Computed values

[TPSS] Ti3MoAl8 (Amm2): DOS near E_F (about ±0.4 eV) = 0.547 states/eV per atom
[DFT (PBE)] VTaO4 (Cmc21): largest on-site spin moment = 1.888 Bohr magnetons
[PBE+D3] chalcopyrite AgGaS2, ε_biax = +1% in the (001) plane: volume per atom = 21.4 A^3/atom [observed: unstrained AgGaS2 (I-42d): volume = 21.15 Å³/atom (diffraction)]
[r2SCAN meta-GGA] Cs2ThF6 (P-62m) (remark: without LO-TO splitting): maximum zone-center phonon frequency (no LO-TO splitting) = 441 cm⁻¹
[PW91] Sn2STe (Cm), uniaxial strain ε = -1% along [100]: volume per atom = 29.0 A^3/atom
[DFT (PBEsol)] Mn2Fe2PtNi5 (P4mm), uniaxial strain ε = +1% along [001]: magnetization M = 1.59 Bohr magnetons per atom
[r2SCAN meta-GGA] Ta4NbW3C4 (Pm): volume per atom = 13.3 A^3/atom
[DFT (PBE)] CsRbLi4Cl6 (C2/m): heat of formation = -1.90 eV/atom
[DFT (PBE)] CuPt-ordered InGaSb2 (R3m) (remark: doubtful): G_VRH = 21.80 GPa, isotropic Young's modulus in the Voigt–Reuss–Hill (VRH) scheme = 55.28 GPa, polycrystalline Poisson's ratio ν (Hill average) = 0.268, calculated Vickers hardness (empirical relation) = 3.291 GPa, longitudinal sound speed in the polycrystalline material = 3.588 km s⁻¹, transverse wave speed c_T in a polycrystalline solid = 2.020 km s⁻¹
[DFT (PBE)] wurtzite CdS (P6_3mc): volume per atom = 26.0 A^3/atom [observed: volume = 25.12 Å³/atom (diffraction)]
[SevenNet-l3i5 (machine-learned potential)] TiCoPtAl (P4mm): heat of formation = -0.78 eV/atom
[LAK] BaCaZr2O6 (P4/mmm): electron effective mass = 0.55 m_e